First-principles data

We ran HSE06 with spin-orbit coupling on SrPbSIF [P4/nmm] and found that its Eg,dir − Eg (HSE06+SOC) is 0.00 eV.
When Ca3N22 [Cmmm] is calculated with r²SCAN, the density is 1.34 g cm⁻³, the signed distance to the hull of all other phases (positive above) is 63 meV per atom, the E_coh per atom is 4.64 eV atom⁻¹ and the density of states at the Fermi level is 0.46 per eV per atom.
We ran r²SCAN on FeRuIrGe [P2_1/m] and found that its density is 12.96 g cm⁻³, its signed distance to the hull of all other phases (positive above) is 57 meV per atom, its E_coh per atom is 5.68 eV atom⁻¹ and its density of states at the Fermi level is 0.34 per eV per atom.
We ran r²SCAN on LaNiC2 (lanthanum nickel carbide) [Amm2] and found that its B0 is 141 GPa.
When GeSb6Te [Pm] is calculated with r2SCAN+rVV10, the average volume per atom is 30 Å³/atom.
When AcRhSi3 (011) [Cmcm] is calculated with r²SCAN, the specific surface energy is 1.1 J/m2.
We ran r2SCAN+D4 on Te3SO12 [P-1] and found that its net magnetic moment μ is 0.0 μB/atom.
When SbAsO4 [P2_1/c] is calculated with HSE, the average volume per atom is 14 Å³/atom. Experimentally, SbAsO4 (P21/m) has a volume of 14.65 Å³/atom (diffraction).
We ran r²SCAN on YMgAlGeO6 (22-1) [P2_1/c] and found that its ionization energy is 6.6 eV.
When GeS (germanium monosulfide) [R-3m] is calculated with r2SCAN+D4, the elastic shear modulus is 21 GPa and the tensile modulus is 52 GPa.
When CaMgTe2 [I-42d] is calculated with HSE, the computed minimum direct band gap is 3.53 eV, the computed band gap including spin-orbit coupling is 3.29 eV, the density is 3.42 g cm⁻³ and the signed distance to the hull of all other phases (positive above) is 144 meV per atom.
We ran r²SCAN on Y3Ni2 (001) [C2/m] and found that its specific surface energy is 0.8 J/m2.